Zr3Al5Sb2 [Cmmm]
functional: r2SCAN meta-GGA
ΔH_f: -0.45 eV per atom

MgZrTeO6 [P321]
functional: r2SCAN meta-GGA
magnetization M: 0.00 μ_B/atom

A15 Nb3Sn [Pm-3n]
functional: r2SCAN meta-GGA
calculated electronic band gap: 0.00 eV
lab value: band gap 0 eV (A15, a metal, no gap)

beta-Mg3As2 [P-3m1]
functional: r2SCAN meta-GGA
mass density: 3.49 g/cc
lab value: Mg3As2 (phase not stated): density 3.148 g/cm³ (298 K, cubic)

Ge in Si(001) at +3.5% strain under Cl at Δμ = −0.04 eV
functional: r2SCAN meta-GGA
excess surface free energy per unit area: 0.419 J/m2
critical Δμ for surface clearing: -1.02 eV
distance from a phase boundary: 0.96 eV
E_seg: -0.0371 eV

K2WO4 [C2/m]
functional: HSE06 hybrid DFT
calculated electronic band gap: 6.20 eV

Li3SbS4 [P-43m]
functional: HSE06 hybrid DFT
calculated electronic band gap: 3.77 eV

LiLuO2 [I41/amd]
functional: r2SCAN meta-GGA
mass density: 7.50 g/cc
formation energy with respect to competing phases: 7 meV atom⁻¹
cohesive energy per atom: 6.07 eV per atom

La2NiI(100) surface [Pnma]
functional: r2SCAN+rVV10
work function Φ: 3.43 eV

tantalum-doped MoS2 containing 5 mol% WS2, with a dopant concentration of 10^16.8 cm⁻³, after growth in 10^−4 bar of hydrogen at 800 °C and anion share 0.85 followed by annealing at 675 °C
functional: our DFT code (r2SCAN)
remark: hydrogen from H2 or its compound with the anion, whichever gives it the lower chemical potential
log10 of the hole concentration in cm⁻³: 16.69
log₁₀ of the solubility C_sol in cm⁻³: 20.67
dopant chemical potential relative to saturation: -1.41 eV

ScCu2Al [Fm-3m]
functional: r2SCAN+rVV10
volume per atom: 14.5 Å3/atom

ZnSiCl [P-3m1]
functional: r2SCAN+rVV10
magnetization M: 0.00 μ_B/atom

beta-CuI(0001) surface [P-3m1]
functional: HSE06, with the vacuum from r2SCAN+rVV10
E_vac − E_VBM (HSE06): 5.42 eV
E_vac − E_CBM (HSE06, most stable face): 2.46 eV
lab value: CuI (F-43m): ionisation energy 6 eV (photoemission threshold), electron affinity 3 eV

GdMnSi [P4/nmm]
functional: r2SCAN meta-GGA
remark: the magnetic order is undecided
max. atomic moment: 7.30 μ_B
magnetisation μ_0M: 1.55 T
abs(P(E_F)): 11 %
energy change from FM to the most stable non-FM ordering: -122 meV per magnetic atom
lab value: saturation moment per atom 1.667 μB (magnetisation)

MoSi2N4 [P63/mmc]
functional: HSE06 hybrid DFT
calculated smallest valence-to-conduction band separation at the same k-point: 2.60 eV

Ge:Ga ([Ga] = 10^19 cm⁻³) grown at 900 °C
functional: VASP (PBEsol)
remark: an upper limit
log₁₀ of the concentration of compensating charges in cm⁻³: 12

Sr3SnSe4 [I-43m]
functional: HSE06 hybrid DFT
calculated electronic band gap: 2.58 eV

SiO2: α-quartz with 1 O and 1 H added, in charge state +1, structure efa61e
functional: our DFT code (PBEsol)
energy difference ΔE with respect to the starting configuration: -0.09 eV

Ag on Pd(100) at +2% strain, at 280 K and 0.5 ML/s
functional: VASP (PBE)
activation energy for terrace diffusion: 0.507 eV
activation barrier for downward interlayer transport: 0.491 eV
decimal logarithm of the island density per square centimetre: 13.04
uncoated seed fraction at a nominal thickness of 1 ML: 19.4 %
fraction of atoms exchanged into the seed layer: 0.0 %

CsCeO2F [P4/mmm]
functional: HSE06 hybrid DFT
calculated smallest valence-to-conduction band separation at the same k-point: 3.59 eV

threefold-coordinated oxygen vacancy adjacent to Ti in HfO2 at Δμ(O) = −3 eV
functional: VASP (HSE06 single points, Freysoldt)
remark: Fermi level 2 eV below the conduction edge
energy of formation: 2.91 eV

NbSBr [I-4m2]
functional: r2SCAN meta-GGA
mass density: 4.94 g/cc
cohesive energy per atom: 4.80 eV per atom

tetragonal LiBO2(110) surface
functional: r2SCAN+rVV10
surface energy: 1.05 J/m2

CsAcRh4As4 [P4/mmm]
functional: r2SCAN+rVV10
volume per atom: 21.8 Å3/atom

Th5Sn4 [P6_3/mcm]
functional: GGA-PBE
volume per atom: 29.9 Å3/atom
lab value: volume 28.83 Å³/atom (diffraction)

LiOH [P2_13]
functional: r2SCAN meta-GGA
ΔH_f: -1.59 eV per atom
lab value: LiOH (P4/nmm): formation enthalpy -487.5 kJ/mol (298 K, reaction-solution calorimetry)

Ta2Se2S [R3m]
functional: r2SCAN+rVV10
magnetization M: 0.00 μ_B/atom

BiTh2N2 [I4/mmm]
functional: r2SCAN meta-GGA
ΔH_f: -1.73 eV per atom

TiN-gated GaN with a 10-monolayer nitride barrier (layer sequence 8×Al, 2×Ga) and In in channel monolayer 2 at strain ε = −2.4%
functional: our DFT code (PBE)
remark: planes in order from the GaN
n_s: 20.1 10¹²/cm²
minimum rumpling of a nitride plane: 0.61 Å
depth of the confined electron gas: 3.79 Å
subband level spacing ΔE_sub: 1.05 eV

vacancy-ordered double perovskite Rb2ZrI6 [Fm-3m]
functional: r2SCAN+rVV10
ΔH_f: -1.40 eV per atom

TlVO3 [Pbcm]
functional: GGA-PBEsol
magnetization M: 0.00 μ_B/atom

NV⁻ + Ge(side) in a diamond host with lattice strain (+2%, +2%, +2%)
functional: ΔSCF r2SCAN
zero-phonon line: 1.696 eV